First-principles data

In experiments on SiTi (Pnma), the density is 4.21 g/cm³ (X-ray). DFT (PBE) predicts that orthorhombic SiTi (Cmmm) has a lattice parameter along the a axis of 3.657 angstrom, a b lattice parameter of 4.181 angstrom, a c of 3.811 angstrom, a ρ_calc of 4.329 g cm⁻³, an average nearest-neighbor distance of 2.641 angstrom and a separation of the closest pair of atoms of 2.641 angstrom.

DFT (PBE) predicts that tetragonal AuCoZr4 (I422) has a lattice parameter along the a axis of 6.668 angstrom, a c of 5.343 angstrom, a ρ_calc of 8.678 g cm⁻³, an average nearest-neighbor distance of 2.784 angstrom and a separation of the closest pair of atoms of 2.671 angstrom.

DFT (PBE) predicts that substitutional As on the Si site (AsSi) (next to 6 Li, 1 Si and 3 Zn) in monoclinic Li2Si3Zn (Cm) (1-in-12 replacement) has a lattice parameter along the a axis of 7.095 angstrom, a b lattice parameter of 4.096 angstrom, a c of 6.538 angstrom, an average bond length at the dopant site (10 nearest neighbors) of 2.698 angstrom and a change in average atomic volume of 1.114 %.

As measured, NiSi2 (Fm-3m) has a = 5.395 Å (fluorite). DFT (PBEsol) gives CaF2-type NiSi2 a lattice parameter along the a axis of 5.389 angstrom.

DFT (PBE) gives substitutional Ga on the Si site (GaSi) (site 1 of 8) in monoclinic C7GeSi8 (Pm) (1-in-16 replacement) a lattice parameter along the a axis of 7.700 angstrom, a b lattice parameter of 3.135 angstrom, a c of 7.737 angstrom, an average bond length at the dopant site (4 nearest neighbors) of 2.070 angstrom and a change in average atomic volume of 0.970 %.

DFT (PBE) gives substitutional Pt on the Ni site (PtNi) (site 2 of 2) in monoclinic Co2Ni3Si10 (C2/m) (1-in-6 replacement) a lattice parameter along the a axis of 6.643 angstrom, a b lattice parameter of 19.27 angstrom, a c of 3.845 angstrom, an average bond length at the dopant site (8 nearest neighbors) of 2.477 angstrom and a change in average atomic volume of 2.511 %.

PBE+D3(BJ) predicts that monoclinic PtSe2Te2Zr (Pm) has a lattice parameter along the a axis of 5.857 angstrom, a b lattice parameter of 3.845 angstrom, a c of 6.382 angstrom, a ρ_calc of 8.085 g cm⁻³, an average nearest-neighbor distance of 2.613 angstrom and a conventional unit cell angle β of 91.70 deg.

PBE+D3(BJ) gives substitutional Cl on the Se site (ClSe) (site 7 of 7) in monoclinic ordered PtS0.2Se1.4Te0.4 (Cm) (with 7.14% chlorine) a lattice parameter along the a axis of 20.82 angstrom, a b lattice parameter of 3.803 angstrom, a c of 8.265 angstrom, an average bond length at the dopant site (3 nearest neighbors) of 2.617 angstrom and a change in average atomic volume of 0.677 %.

PBE+D3(BJ) gives Bi substituting for Sn (site 3 of 3) in Sn3SSe5 (P3m1) (1 in 12) a lattice parameter along the a axis of 3.821 angstrom, a c of 18.04 angstrom, an average bond length at the dopant site (6 nearest neighbors) of 2.833 angstrom and a change in average atomic volume of 0.481 %.

DFT (PBEsol) gives substitutional Bi on the S site (BiS) (site 4 of 8) in trigonal ordered Cd0.25Zn0.75S (P3m1) (with 4.17% bismuth) a lattice parameter along the a axis of 3.877 angstrom, a c of 25.75 angstrom, an average bond length at the dopant site (4 nearest neighbors) of 2.621 angstrom and a change in average atomic volume of 1.976 %.

PBE+D3(BJ) gives orthorhombic BrPPbZr (Pmn21) a lattice parameter along the a axis of 3.558 angstrom, a b lattice parameter of 9.043 angstrom, a c of 6.114 angstrom, a ρ_calc of 6.910 g cm⁻³, an average nearest-neighbor distance of 2.660 angstrom and a mean layer spacing of 9.043 angstrom.

As measured, FeTe (P63/mmc) has a = 3.8, c = 5.65 Å (NiAs type, composition may deviate from nominal). DFT (PBE) gives hexagonal FeTe (P63/mmc) a lattice parameter along the a axis of 4.118 angstrom and a c of 5.063 angstrom.

When AgO4Re (I41/a) is measured, a = 5.35 Å (scheelite type) and the density is 7.05 g/cm³ (298 K). DFT (r2SCAN) gives tetragonal AgO4Re (I41/a) a lattice parameter along the a axis of 5.361 angstrom, a c of 11.57 angstrom, a ρ_calc of 7.151 g cm⁻³, an average nearest-neighbor distance of 1.875 angstrom and a separation of the closest pair of atoms of 1.751 angstrom.

DFT (PBEsol) predicts that substitutional Sb on the Si site (SbSi) (site 2 of 3) in rhombohedral CSi7 (R3) (1-in-28 replacement) has a lattice parameter along the a axis of 8.823 angstrom, a c of 5.654 angstrom, an average distance from the dopant atom to the nearest neighboring atom of 2.193 angstrom and a change in average atomic volume of 2.089 %.

DFT (PBEsol) gives orthorhombic ordered ZnS0.5Se0.5 (Pmc21) a lattice parameter along the a axis of 3.881 angstrom, a b lattice parameter of 6.723 angstrom, a c of 6.373 angstrom, a ρ_calc of 4.830 g cm⁻³, an average nearest-neighbor distance of 2.352 angstrom and an average bond length from S to its 4 closest atoms of 2.330 angstrom.

DFT (PBEsol) predicts that rhombohedral ordered MgSn0.5Ge0.5O3 (R3) has a lattice parameter along the a axis of 5.132 angstrom and a c of 13.85 angstrom.

DFT (PBE) gives Sc2GaBi3 (P-6m2) a lattice parameter along the a axis of 4.650 angstrom and a c of 9.201 angstrom.

DFT (PBE) gives tetragonal Al5CuMoW (P4/mmm) a lattice parameter along the a axis of 3.778 angstrom and a c of 8.290 angstrom.

r²SCAN+D3(BJ) gives trigonal ordered MoS0.5SeTe0.5 (P3m1) a lattice parameter along the a axis of 3.324 angstrom and a c of 13.09 angstrom.

DFT (PBEsol) predicts that substitutional Sb on the Si site (SbSi) (next to 2 Ge, 1 Ir and 5 Ni) in monoclinic GeIrNi3Si3 (Pm) (with 16.7% antimony) has a lattice parameter along the a axis of 5.302 angstrom, a b lattice parameter of 3.464 angstrom, a c of 5.838 angstrom, an average bond length at the dopant site (8 nearest neighbors) of 2.623 angstrom and a change in average atomic volume of 4.770 %.

r²SCAN+D3(BJ) predicts that trigonal ordered GaSe0.75S0.25 (P3m1) has a lattice parameter along the a axis of 3.710 angstrom and a c of 15.93 angstrom.

DFT (PBE) predicts that monoclinic Al2As4BGa (Pm) has a lattice parameter along the a axis of 6.409 angstrom, a b lattice parameter of 3.858 angstrom and a c of 6.793 angstrom.

Measurements on LiO2 (Pnnm) find a = 3.992, b = 4.877, c = 2.961 Å (diffraction, on the paper's own axes). DFT (PBE) predicts that orthorhombic LiO2 has a lattice parameter along the a axis of 4.111 angstrom, a b lattice parameter of 4.916 angstrom, a c of 2.644 angstrom, a ρ_calc of 2.420 g cm⁻³, an average nearest-neighbor distance of 1.585 angstrom and a separation of the closest pair of atoms of 1.342 angstrom.

DFT (PBEsol) predicts that orthorhombic CuInSSe (Pmm2) has a lattice parameter along the a axis of 3.992 angstrom, a b lattice parameter of 4.006 angstrom and a c of 5.605 angstrom.